{"formula": "MgZnO2", "sg": "P4/mmm", "case": "-3% uniaxial strain along [100]", "xc": "DFT (PBE)", "theoretical electronic band gap [eV]": 1.54, "experiment": "Mg0.5Zn0.5O (alloy): band gap 4.5 eV (film)"}
{"formula": "InGaN2", "sg": "Cm", "case": "+1.6% uniaxial strain along [100]", "xc": "DFT (PBE)", "strain-induced change in total energy [meV/atom]": 2.027, "uniaxial stress (+ tensile, − compressive) [GPa]": 3.013}
{"formula": "InBP₂", "sg": "R3m, #160", "xc": "PET-MAD-S 1.6 (machine-learned potential)", "bulk modulus K [GPa]": 88}
{"formula": "VHf₄N₅", "sg": "R-3m, #166", "xc": "TPSS", "theoretical electronic band gap [eV]": 0.00}
{"formula": "AgNi₂Pt₆Fe₃", "sg": "C2/m, #12", "case": "+2.4% biaxial strain in the (010) plane, other dimensions held", "xc": "SevenNet-0 (machine-learned potential)", "strain-induced change in total energy [meV/atom]": 21.18, "avg. in-plane stress (+ = tension) [GPa]": 9.493}
{"formula": "MoWNb", "sg": "P3m1, #156", "case": "-1% biaxial strain in the (0001) plane", "xc": "PET-OMat-S (machine-learned potential)", "atomic volume [A^3/atom]": 16.5}
{"formula": "ordered AgInSe₀.₅Te₁.₅", "sg": "C2, #5", "xc": "PET-MAD-S 1.6+D3(BJ) (machine-learned potential)", "modulus of rigidity (Hill average) [GPa]": 11.44, "Young's modulus (Voigt–Reuss–Hill average) [GPa]": 31.56}
{"formula": "boron nitride (BN)", "sg": "Fmm2, #42", "xc": "r2SCAN meta-GGA", "remark": "doubtful: it includes the strain energy of another functional's geometry", "structural energy difference relative to the P63/mmc form [meV/atom]": -0.31}
{"formula": "ordered Ge₀.₅Sn₀.₅HfC", "sg": "P3m1, #156", "xc": "DFT (PBEsol)", "density of states within about 0.2 eV of the Fermi energy [states/eV per atom]": 0.325}
{"formula": "MgBaF₂Cl₂", "sg": "Cm, #8", "xc": "DFT (PBE)", "remark": "doubtful", "reciprocal of the direction-averaged inverse hole effective mass [m_0]": 1.742}
{"formula": "Pt2Si3C3Sn2", "sg": "P3m1", "case": "+1.2% biaxial strain in the (11-20) plane", "xc": "rVV10", "cell parameter a [Å]": 3.283, "length of lattice vector c [Å]": 17.01, "D_calc [g/cm³]": 7.919, "nearest-neighbor distance averaged over all atoms [Å]": 2.113, "shortest Sn nearest-neighbour distance [Å]": 2.161, "maximum first-shell Sn–neighbour separation r_max [Å]": 2.297}
{"formula": "tungsten disulfide (WS₂)", "sg": "P6₃/mmc, #194", "xc": "PW91", "theoretical direct band gap [eV]": 1.829, "experiment": "smallest direct gap 2.0 eV (300 K, A exciton transition energy, exciton binding not added)"}
{"formula": "Ta2S5", "sg": "Pmmn", "xc": "MACE-MPA-0 (machine-learned potential)", "remark": "doubtful: it relaxed to a cell whose proportions differ from the given one's by over 8%", "atomic volume [A^3/atom]": 30.4}
{"formula": "Ni₂NH", "sg": "P-4m2, #115", "case": "at 8 GPa", "xc": "DFT (PBEsol)", "volume strain εV [%]": -3.820}
{"formula": "ordered Ge₀.₂₅Si₀.₇₅", "sg": "R3m, #160", "case": "+2% biaxial strain in the (0001) plane", "xc": "PET-OMat-S (machine-learned potential)", "strain-induced change in total energy [meV/atom]": 9.754, "avg. in-plane stress (+ = tension) [GPa]": 3.578}
{"formula": "ordered Sn₀.₅Ge₀.₅O₂", "sg": "P2₁/c, #14", "case": "-1.6% biaxial strain in the (001) plane", "xc": "PET-MAD-S 1.6 (machine-learned potential)", "atomic volume [A^3/atom]": 9.6}
{"formula": "SnSi₂Ge₃", "sg": "Cc, #9", "xc": "DFT (PBE)", "enthalpy of formation [eV/atom]": 0.05}
{"formula": "SnCuAg₂", "sg": "Pmn2₁, #31", "case": "at 5 GPa", "xc": "PW91", "theoretical electronic band gap [eV]": 0.00}
{"formula": "WVS3Se", "sg": "P3m1", "case": "+2% uniaxial strain along [11-20]", "xc": "DFT-LDA", "density of states within about 0.2 eV of the Fermi energy [states/eV per atom]": 0.360, "spin polarization near EF [%]": -23.47, "maximum site-projected spin moment [μ_B]": 0.684}
{"formula": "Ca₃BAsO₃", "sg": "P6₃/mmc, #194", "xc": "r2SCAN+D3(BJ)-ATM", "electron effective mass [m_0]": 0.29}
{"formula": "Fe3Rh3AsP2", "sg": "Pm", "case": "+1.5% uniaxial strain along [010]", "xc": "DFT (PBE)", "magnetization M [μ_B/atom]": 0.69}
{"formula": "CoCr₃Na₄O₈", "sg": "P2/m, #10", "xc": "r2SCAN meta-GGA", "maximum site-projected spin moment [μ_B]": 2.870}
{"formula": "Cu₃Mn₃O₈", "sg": "R-3m, #166", "xc": "PBE+U", "cell parameter a [Å]": 5.991, "length of lattice vector c [Å]": 14.52}
{"formula": "cadmium chloride (CdCl₂)", "sg": "R-3m, #166", "case": "+3% biaxial strain in the (0001) plane", "xc": "PET-MAD-S 1.6+D3(BJ) (machine-learned potential)", "atomic volume [A^3/atom]": 25.5, "experiment": "unstrained CdCl2 (R-3m): volume 24.94 Å³/atom (diffraction)"}